First-principles data

[PBE] SrCaMn2Bi4 in P4mm, +2.4% uniaxial strain along [100] (remark: not the ground state): mean atomic volume = 29 Å³ per atom
[MACE-MPA-0 (machine-learned potential)] Hf₂O₆PbSr in Pmm2, (001) plane strained biaxially by +1.5%: mean atomic volume = 15 Å³ per atom
[PBEsol] In₂N₅Sc₂Y in I4mm: mean atomic volume = 12 Å³ per atom
[BLYP] AuIr in Pm3̄m (remark: doubtful): mean atomic volume = 17 Å³ per atom
[PBEsol] rhodochrosite (CMnO₃), ε_[112̄0] = +0.5%, uniaxial: mean atomic volume = 10 Å³ per atom; vs experimental value: unstrained CMnO3 (R-3c): volume 10.29 Å³/atom (295 K, diffraction)
[r2SCAN] Ge₂MoNbSi₂ in F222, ε_[100] = -2.25%, uniaxial: mean atomic volume = 15 Å³ per atom
[PET-OMat-S (machine-learned potential)] NaTlZn2H6 in P4/mmm, at 5 GPa: mean atomic volume = 10 Å³ per atom
[PBEsol] ordered MgGe₀.₅Si₀.₅N₂ in Pc: mean atomic volume = 11 Å³ per atom
[r2SCAN] AlBN₂ in P3m1: mean atomic volume = 8 Å³ per atom
[PET-OMAD-S (machine-learned potential)] Cd₂CuO₃ in Immm: mean atomic volume = 12 Å³ per atom
[PBEsol] Al in Fm-3m: mean atomic volume = 16 Å³ per atom; vs experimental value: volume 16.60 Å³/atom (diffraction)
[MACE-MPA-0 (machine-learned potential)] LiO₂Sc in P4₁2₁2: mean atomic volume = 13 Å³ per atom
[PET-MAD-S 1.6+D3(BJ) (machine-learned potential)] ordered W₀.₇₅Mo₀.₂₅S₂ in Imm2: mean atomic volume = 18 Å³ per atom
[MACE-MPA-0 (machine-learned potential)] SrPdCdGa2 in P4/nmm: mean atomic volume = 23 Å³ per atom
[MACE-MPA-0 (machine-learned potential)] CuNi₂O₄ in Fd3̄m, (001) plane strained biaxially by -0.8%: mean atomic volume = 10 Å³ per atom
[r2SCAN] AlTa₃ in Pm3̄n: mean atomic volume = 17 Å³ per atom